{"formula": "BaPdZn₂Ga", "sg": "Imm2, no. 44", "case": "at 2 gigapascals", "xc": "HSE12s", "V/N [Å³ per atom]": 21.6}
{"formula": "CBrN", "sg": "Pmmn, no. 59", "case": "at 2 gigapascals", "xc": "DFT (LDA)", "V/N [Å³ per atom]": 16.5}
{"formula": "TaV₃WRu", "sg": "Imm2, no. 44", "xc": "DFT-PBEsol", "V/N [Å³ per atom]": 14.2}
{"formula": "Hf₄N₃O", "sg": "Cmmm, no. 65", "xc": "hybrid DFT (HSE06)", "V/N [Å³ per atom]": 11.6}
{"formula": "TeSe₂", "sg": "C2, no. 5", "xc": "DFT (LDA)", "remark": "doubtful: it relaxed to a cell whose proportions differ from the given one's by over 8%", "V/N [Å³ per atom]": 25.7}
{"formula": "delafossite AgGaO₂", "sg": "R-3m, no. 166", "experimental value": "AgGaO2 (Pna21): volume 13.59 Å³/atom (293 K, diffraction)", "xc": "WC", "V/N [Å³ per atom]": 12.1}
{"formula": "Sc₂HfN", "sg": "Immm, no. 71", "xc": "DFT (r2SCAN)", "V/N [Å³ per atom]": 18.1}
{"formula": "Y₂AlN₃", "sg": "Immm, no. 71", "xc": "DFT (r2SCAN)", "V/N [Å³ per atom]": 12.7}
{"formula": "ordered In₀.₅Ga₀.₅As", "sg": "P3m1, no. 156", "xc": "DFT (LDA)", "V/N [Å³ per atom]": 24.9}
{"formula": "LaAg₂GeSi", "sg": "I4mm, no. 107", "case": "ε_biax = +2.4% in the (001) plane", "xc": "SevenNet-0 (machine-learned potential)", "V/N [Å³ per atom]": 21.0}
{"formula": "YFCl₂", "sg": "P6₃/mmc, no. 194", "xc": "DFT (LDA)", "V/N [Å³ per atom]": 19.8}
{"formula": "Ta₃NbV₂N₆", "sg": "P-6, no. 174", "xc": "r2SCAN+SOC", "V/N [Å³ per atom]": 10.7}
{"formula": "TiRu₅Si₄", "sg": "P4/mmm, no. 123", "xc": "DFT (r2SCAN)", "V/N [Å³ per atom]": 12.8}
{"formula": "CaZnSi₂N₄", "sg": "I-4, no. 82", "xc": "DFT (r2SCAN)", "V/N [Å³ per atom]": 11.2}
{"formula": "Ti₃Pt₃GeSi₂", "sg": "Imm2, no. 44", "xc": "DFT (r2SCAN)", "V/N [Å³ per atom]": 17.1}
{"formula": "La2Cu2GeAl", "sg": "P-6m2", "xc": "PET-OMat-S (machine-learned potential)", "V/N [Å³ per atom]": 22.9}
{"formula": "Ba₂SrO₃", "sg": "Cmcm, no. 63", "case": "at 1.5 gigapascals", "xc": "r2SCAN+D3(BJ)+SOC", "V/N [Å³ per atom]": 18.7}
{"formula": "VRh", "sg": "Cmmm, no. 65", "experimental value": "VRh (P4/mmm): volume 13.58 Å³/atom (diffraction)", "xc": "HISS", "V/N [Å³ per atom]": 13.1}
{"formula": "Hf₂S", "sg": "P-3m1, no. 164", "xc": "r2SCAN-L", "V/N [Å³ per atom]": 19.3}
{"formula": "Ti₆ZnAl", "sg": "Pm-3, no. 200", "xc": "DFT-PBEsol", "V/N [Å³ per atom]": 15.8}
{"formula": "A15 V₃Ir", "sg": "Pm-3n, no. 223", "case": "+1.5% uniaxial strain parallel to [001]", "experimental value": "unstrained V3Ir (Pm-3n): volume 13.70 Å³/atom (diffraction)", "xc": "BEEF-vdW", "V/N [Å³ per atom]": 13.8}
{"formula": "NaPbSb", "sg": "P4/nmm, no. 129", "xc": "DFT-PBEsol", "V/N [Å³ per atom]": 33.0}
{"formula": "ZnGePAs", "sg": "Cc, no. 9", "xc": "DFT (LDA)", "V/N [Å³ per atom]": 20.4}
{"formula": "In₂Al₂AsN₃", "sg": "P3m1, no. 156", "xc": "DFT-PBEsol", "V/N [Å³ per atom]": 15.5}